DFT results

## cadmium dibromide (CdBr2) in Pnnm
r2SCAN+rVV10 results
E_form: -1.00 eV per atom
lab value: CdBr2 (R-3m): formation enthalpy -1.086 eV/atom (293 K)

## Sb4Se5S in Pmn21
r2SCAN+rVV10 results
atomic volume: 27.5 Å3/atom

## Fe2Ni4K5O16 in P-3m1
r²SCAN results
calculated energy band gap: 0.00 eV

## BiSb2Se5 in P6_3/mmc
r2SCAN+rVV10 results
D_calc: 6.39 g/cm^3
energy relative to competing phases: 101 meV atom⁻¹
cohesive energy E_c: 2.92 eV per atom
density of states at the Fermi energy: 0.41 per eV per atom

## In2WO7 in P4/nmm
r2SCAN+rVV10 results
E_form: -1.56 eV per atom

## CoNi4GeO8 in F-43m
HSE results
calculated minimum direct band gap: 1.72 eV
D_calc: 5.93 g/cm^3
energy relative to competing phases: 36 meV atom⁻¹

## Mo3Te5 in P-1
r2SCAN+rVV10 results
E_form: -0.27 eV per atom

## Rh4O3 in R-3m
r²SCAN results
D_calc: 9.11 g/cm^3
energy relative to competing phases: 169 meV atom⁻¹
cohesive energy E_c: 4.80 eV per atom
density of states at the Fermi energy: 0.43 per eV per atom

## Cr7N in C2/m
r²SCAN results
net magnetization: 0.00 μB/atom

## BaMnTaO5 in C2/m
r2SCAN+U results
maximum on-site magnetic moment: 3.34 Bohr magnetons
J_s: 0.00 T
min(E_non-FM) − E_FM: -24 meV per magnetic atom

## Pd7La3Ge4 in C2/m
PBEsol+DMFT at 600 K with a fixed double counting results
magnetic-ion PDOS normalized to the total DOS at the poorer DMFT gap edge (0 when the gap is absent or determined by a wide band): 0.00 %

## CsI in Fm-3m
r2SCAN+rVV10 results
net magnetization: 0.00 μB/atom

## calcium orthosilicate (Ca2SiO4) in P-42m
r²SCAN results
atomic volume: 15.9 Å3/atom
lab value: Ca2SiO4 (P21/c): volume 12.33 Å³/atom (diffraction)

## lead(IV) fluoride (PbF4) in I4/mmm, reaction: cathode_Li
the RPA on a reaction (on r2SCAN's orbitals, with some energies from r2SCAN) results
remark: from its rivals
RPA average voltage vs. Li down to 1.5 V: 3.96 V

## Zn11Cd16Au4Ag18S10 in P-4m2
r2SCAN+rVV10 results
atomic volume: 18.7 Å3/atom

## Sr3La2Sb4 in Pc
HSE results
E_form: -1.32 eV per atom

## Cs5InTe4 in P-42m
HSE results
calculated minimum direct band gap: 1.87 eV

## BeMgO2 in Pca2_1
r²SCAN results
E_form: -2.90 eV per atom

## Mg3MnScN4 in C2/m
r²SCAN results
E_form: -1.03 eV per atom

## ArSe2 in C2/c
r2SCAN+rVV10 results
calculated minimum direct band gap: 2.18 eV

## Zr3InF13 in P-3m1, (10-10) facet
r2SCAN+rVV10 results
specific surface energy: 0.37 J m-2

## Au3AlO4 in P-1
r²SCAN results
calculated energy band gap: 0.00 eV

## TiSr3O5 in P4/mmm, ISPIN = 1
r²SCAN results
atomic volume: 14.6 Å3/atom

## 3R-MoS2 in R3m
r2SCAN+D4 results
atomic volume: 18.1 Å3/atom
lab value: volume 17.73 Å³/atom (diffraction)

## MgV2O3 in C2/m
HSE results
calculated energy band gap: 2.91 eV

## Sc2OH4 in R3m
r²SCAN results
B_0: 92 GPa

## Cu2SrBaS3 in P2_1
r²SCAN results
atomic volume: 22.7 Å3/atom

## VRu2O4F2 in Pnnm
r2SCAN+U results
remark: the magnetic order is undecided
maximum on-site magnetic moment: 2.27 Bohr magnetons
J_s: 0.00 T
abs(P(E_F)): 0.00 %
min(E_non-FM) − E_FM: -2 meV per magnetic atom

## Al2TiTe5 in Cmcm
r2SCAN+rVV10 results
atomic volume: 33.0 Å3/atom

## TiLaSbS6 in P-1
r2SCAN+rVV10 results
D_calc: 3.90 g/cm^3
energy relative to competing phases: 35 meV atom⁻¹
cohesive energy E_c: 4.67 eV per atom

## AuSrSF in Cmme
r²SCAN results
D_calc: 7.07 g/cm^3
energy relative to competing phases: -12 meV atom⁻¹
cohesive energy E_c: 4.52 eV per atom

## VTi3B4 in Pm
GGA-PBEsol results
atomic volume: 10.0 Å3/atom